Calculated properties

Q: What does DFT-PBEsol give for the Ta6InSb(111) surface in Pm-3?
A: The surface energy per unit area is 2.17 J m-2.

Q: What does r2SCAN+rVV10 give for the (011) face of Sc2Si2O7 (scandium pyrosilicate) in P21/c?
A: The surface energy per unit area is 1.43 J m-2.

Task: estimate the DFT-HSE06 result for BaSnIr2O6 in C2/m.
Answer: ΔEf -1.45 eV atom⁻¹

Task: estimate the linear response in r2SCAN result for Sc2Tc3Ru in P63/mmc.
Answer: electron-phonon coupling constant λ 1.13

Task: estimate the DFT-r2SCAN result for HfIr in Cmcm.
Answer: calculated bandgap energy 0.00 eV

Task: estimate the DFT-r2SCAN result for HfZrN2 in R-3m.
Answer: volume per atom 11.8 Å3/atom

Q: What does r2SCAN+rVV10 give for Sr3NiO4 in I4/mmm?
A: The volume per atom is 14.6 Å3/atom.

Q: What does DFT-r2SCAN give for Nb2FeCo3Sb3 in Imm2?
A: The ΔEf is -0.23 eV atom⁻¹.

Q: What does r2SCAN+rVV10 give for K2NaGaH2F4 in I4/mmm?
A: The net magnetization is 0.00 Bohr magnetons per atom.

Task: estimate the DFT-r2SCAN result for RbTaN2 in Fd-3m.
Answer: K0 110 GPa

Task: estimate the DFT-r2SCAN result for Tl2AgAl3Si3O12 in Cc.
Answer: κL along a at 300 K (BTE, r2SCAN) 1.30 W/m·K, BTE-calculated b-direction phonon thermal conductivity κph at 300 K in r2SCAN 1.17 W/m·K, phonon thermal conductivity along the c axis at 300 K from r2SCAN Boltzmann transport calculations 1.17 W/m·K, phonon mean free path at 50% cumulative lattice thermal conductivity at 300 K (BTE, r2SCAN) 2.8 nm, r2SCAN-BTE orientationally averaged lattice thermal conductivity at 300 K in the isotopically pure limit 1.21 W/m·K and four-phonon contribution to the total scattering rate of heat-carrying phonons at 300 K (BTE, r2SCAN) 21.6 %

Task: estimate the r2SCAN+rVV10 result for Ca3SnTe4 in P4/mmm.
Answer: volume per atom 32.0 Å3/atom

Task: estimate the r2SCANh result for BaNbO2N in Pmc21.
Answer: calculated bandgap energy 2.79 eV
Experimentally, BaNbO2N (alloy, Pm-3m) has a band gap of 1.7 eV.

Q: What does r2SCAN+rVV10 give for InGaSiSe2 in P3m1?
A: The G is 21 GPa and the E-modulus is 51 GPa.

Q: What does an optimally tuned hybrid (PBE-based, with a spin-orbit correction) give for CaPbSe2 in R-3m?
A: The calculated difference between the minimum direct gap and the fundamental gap with the optimally tuned hybrid functional is 0.00 eV.

Task: estimate the DFT-HSE06 result for PbBi2MgTi2O9 in P3c1 (remark: with spin-orbit coupling).
Answer: signed distance to the hull of all other phases (positive above) 42 meV/atom